Calculated properties

Calculations on orthorhombic ordered Hf₀.₂₅Ti₀.₇₅Si (space group Pmmm) with r²SCAN yield a volume of 15.2 Å³ per atom.

Calculations on a free-standing 2D crystal of GaTlSSe with HSE06@PBE yield a calculated smallest direct gap of 2.264 eV.

Calculations on rutile-type nickel fluoride (-1.2% isotropic strain within the (001) plane) with PBE+U yield a total magnetic moment per atom of 0.00 Bohr magnetons per atom.

Calculations on tolbachite (copper(II) chloride) with r²SCAN+rVV10 yield a total magnetic moment per atom of 0.33 Bohr magnetons per atom.

Calculations on hexagonal AlYLa₂O₆ (space group P6̄m2) with GGA-PBE yield an average electron effective mass of 0.45 m_e.

Calculations on orthorhombic ordered In₀.₇₅Ga₀.₂₅Te₀.₈₇₅S₀.₁₂₅ (space group Amm2) with r²SCAN yield a unit-cell edge length a of 6.921 Å, a b of 12.02 Å, a unit cell dimension c of 12.04 Å, a density ρ of 5.814 g/cm³, a mean nearest-neighbor separation of 2.836 Å and a shortest S nearest-neighbour distance of 2.497 Å.

With PBE+D3(BJ), we obtain for tetragonal magnesium hafnate (space group P4mm) (remark: doubtful) a unit cell dimension c of 4.406 Å.

Calculations on monoclinic silica (space group C2) (+2% isotropic strain within the (001) plane) with Tersoff (force field) yield a volume of 19.0 Å³ per atom. In the lab, unstrained SiO2 (P3221) shows a volume of 12.56 Å³/atom (diffraction).

Calculations on trigonal TiZrHfS₆ (space group P3m1) with PBE+D3(BJ) yield a density ρ of 4.593 g/cm³, a mean nearest-neighbor separation of 2.504 Å, a unit-cell edge length a of 3.541 Å, a unit cell dimension c of 16.97 Å and a mean bond length between the S site and its 3 nearest neighbours of 2.504 Å.

With r²SCAN, we obtain for Pb4C3Ge (space group Amm2) a volume of 21.9 Å³ per atom.

With PW91, we obtain for monoclinic sodium hydroxide (space group P2₁/m) (+0.75% isotropic strain within the (010) plane) (remark: doubtful) an orientationally averaged effective hole mass (harmonic average) of 1.381 m_e.

With GGA-PBEsol, we obtain for a free-standing 2D crystal of tin disulfide (+0.75% in-plane biaxial strain) an ionization energy of 6.87 eV.

With PET-OMat-S (machine-learned potential), we obtain for pyrargyrite silver thioantimonite (under 1.5 GPa pressure) a volume of 22.2 Å³ per atom. In experiments on Ag3SbS3 (R3c) at ambient pressure, the volume is 21.94 Å³/atom (diffraction).

Calculations on monoclinic Li₇AgO₄ (space group Cm) with SevenNet-0 (machine-learned potential) yield a G_H of 36.66 GPa, a VRH Young's modulus of 92.50 GPa, a ν (Hill average) of 0.262, a longitudinal wave velocity of the polycrystalline aggregate of 6.002 km s⁻¹, a transverse wave speed c_T in a polycrystalline solid of 3.410 km s⁻¹ and an elastic Debye temperature θ_D of 529.7 K.

Calculations on rock-salt TlCl (space group Fm-3m) with GGA-PBE yield a calculated smallest direct gap of 2.561 eV. Experiment gives TlCl (CsCl structure, Pm-3m) a smallest direct gap of 3.41 eV (4.2 K, X6+ to X6-).

Calculations on trigonal SrBa₂O₃ (space group P3̄m1) with GGA-PBEsol yield an orientationally averaged effective hole mass (harmonic average) of 1.494 m_e, a G_H of 46.73 GPa, a VRH Young's modulus of 118.0 GPa, an elastic stiffness coefficient c11 of 140.5 GPa and an elastic stiffness coefficient c12 of 50.48 GPa.

Calculations on rhombohedral SnCdPAs (space group R3m) (uniaxially strained by -2.4% along [0001]) with PET-OMat-S (machine-learned potential) yield an E(ε) − E(0) of 3.029 meV/atom and a uniaxial stress (+ tensile, − compressive) of -1.429 GPa.

With r²SCAN+D4, we obtain for monoclinic Au₃Li₂F₆ (space group C2/m) (remark: doubtful: the average over energy may be far from the value at the Fermi level itself, and can even change the other way) a density of states N(E) averaged over approximately E_F ± 0.4 eV of 0.385 states/eV per atom.

With vdW-DF-cx, we obtain for ZrNbCN (space group P4/mmm) (-1% uniaxial strain along [001]) a lowest optical-branch frequency at the BZ center (negative for an imaginary mode) of 204.4 cm⁻¹.

Calculations on rocksalt lithium bromide with GGA-PBE yield a volume of 21.0 Å³ per atom. Experiment gives it a volume of 20.81 Å³/atom (diffraction).

With HSE06@PBE, we obtain for ZnO (space group F-43m) (-3% uniaxial strain along [111]) a calculated smallest direct gap of 2.413 eV. Experimentally, unstrained ZnO (zinc blende, F-43m) has a band gap of 3.27 eV.

Calculations on tetragonal Al₅P₄Bi (space group I4̄) with GFN1-xTB (tight binding) yield a lowest optical-branch frequency at the BZ center (negative for an imaginary mode) of 68.08 cm⁻¹.

With PET-MAD-S 1.6 (machine-learned potential), we obtain for monoclinic ordered Sn₀.₂₅Ge₀.₂₅Si₀.₅O₂ (space group C2) a volume of 15.2 Å³ per atom.

With MACE-MPA-0 (machine-learned potential), we obtain for hexagonal magnesium tin nitride (space group P6̄m2) a bulk modulus of 125 GPa.